DFT results

HSE06 run on LuCuOTe (P4/nmm) finished: calculated smallest direct gap = 2.480 eV, hole mass (harmonic mean over directions) = 0.410 m_e, shear modulus (Hill average) = 36.68 GPa, Young's modulus (Hill average) = 95.76 GPa, elastic constant C11 = 170.4 GPa, elastic constant C12 = 45.36 GPa
PBEsol+D3 run on ordered Ge0.5Si0.5C (P-6m2, hexagonal), at 3 GPa finished: calculated smallest direct gap = 1.256 eV
HSE06 run on HfZrRh2Sb2 (R3m) finished: calculated smallest direct gap = 2.109 eV, hole mass (harmonic mean over directions) = 0.349 m_e
HSE06 run on Sb2STeSe (P2/m, monoclinic) finished: calculated smallest direct gap = 0.236 eV
r2SCAN run on SnHfO3 (P21/m) finished: calculated smallest direct gap = 2.473 eV
DD-r2SCANH run on AgGa2S3I (Cm, monoclinic) finished: calculated smallest direct gap = 2.707 eV
PBEsol run on HfPbO4 (Cmmm) finished: calculated smallest direct gap = 0.890 eV
HSE06 run on CsClF6 (R-3, rhombohedral), +1.6% biaxial strain in the (0001) plane finished: calculated smallest direct gap = 4.598 eV
GW (G0W0 from PBEsol) run on Sr4HfPbO8 (strontium hafnium lead oxide) (P2/m, monoclinic), +6.75% shear strain between [001] and [010] finished: calculated smallest direct gap = 3.021 eV
HSE06 run on ordered Hf0.5Ti0.5SnC2 (P3m1, trigonal), -2% biaxial strain in the (11-20) plane finished: calculated smallest direct gap = 2.038 eV
optB88-vdW run on CaWO4 (calcium tungstate) (I41/a, tetragonal), +0.75% shear strain between [001] and [110] (remark: doubtful: the cell may not be fully relaxed) finished: calculated smallest direct gap = 4.182 eV
HSE06 run on PbGe3Si2N8 (R3m) finished: calculated smallest direct gap = 2.998 eV
PBEsol run on HfSSe (Pnma) finished: calculated smallest direct gap = 0.711 eV
optB88-vdW run on Sr2YAgTe4 (strontium yttrium silver telluride) (P2/m, monoclinic) finished: calculated smallest direct gap = 0.926 eV
GW (G0W0 from r2SCAN) run on ScAgTe2 (scandium silver telluride) (P-421m, tetragonal) finished: calculated smallest direct gap = 1.309 eV
MVS run on Y2O2S (yttrium oxysulfide) (P-3m1, trigonal), on the lattice of Bi2O2S finished: calculated smallest direct gap = 3.636 eV
HSE06 run on ordered Ga0.75Al0.25P (P-4m2, tetragonal), +1.5% biaxial strain in the (001) plane finished: calculated smallest direct gap = 2.123 eV
HISS run on ordered BeCdSe0.5Te1.5 (Fmm2, orthorhombic) finished: calculated smallest direct gap = 2.521 eV
GW (G0W0 from HSE06) run on ZnHfN2 (zinc hafnium nitride) (I-42d, tetragonal), +1.6% biaxial strain in the (001) plane finished: calculated smallest direct gap = 4.040 eV
r2SCANh+SOC run on PbZrP2O8 (P-3m1, trigonal) finished: calculated smallest direct gap = 5.078 eV
HSE06 run on 3R-tungsten diselenide finished: calculated smallest direct gap = 2.036 eV; vs experimental value: WSe2 (P63/mmc): smallest direct gap 1.62 eV (300 K, piezoreflectance)
HSE06 run on Lu4C3 (I-43d) finished: calculated smallest direct gap = 1.230 eV
HISS+SOC run on Rb3OI (Pm-3m) finished: calculated smallest direct gap = 2.288 eV, hole mass (harmonic mean over directions) = 1.253 m_e
PBEsol run on ordered GeS0.5Se0.25Te0.25 (Cm, monoclinic), at 1.5 GPa (remark: doubtful: the gap is so narrow that the bands may be crossed or inverted) finished: calculated smallest direct gap = 0.098 eV
r2SCAN run on BePb4S5 (Immm) (remark: doubtful: the gap is so narrow that the bands may be crossed or inverted) finished: calculated smallest direct gap = 0.887 eV
r2SCAN0+SOC run on Rb2PoI6 (I4/m) finished: calculated smallest direct gap = 2.536 eV
HSE06 run on InBiO4 (indium bismuth oxide) (P2/c, monoclinic) finished: calculated smallest direct gap = 1.286 eV
rev-vdW-DF2 run on BSCl (P21/m, monoclinic) finished: calculated smallest direct gap = 2.257 eV
HSE06 run on ordered Cd0.5Zn0.5S (Pmn21, orthorhombic), on the lattice of CdZnSe2 finished: calculated smallest direct gap = 2.130 eV
HLE17 run on rhombohedral aluminum carbide finished: calculated smallest direct gap = 2.690 eV
revPBE0+SOC run on ordered ZnS0.6Se0.2Te0.2 (Imm2, orthorhombic) finished: calculated smallest direct gap = 2.545 eV
evGW0@r2SCAN run on InGa2BP4 (R3m, rhombohedral) finished: calculated smallest direct gap = 0.950 eV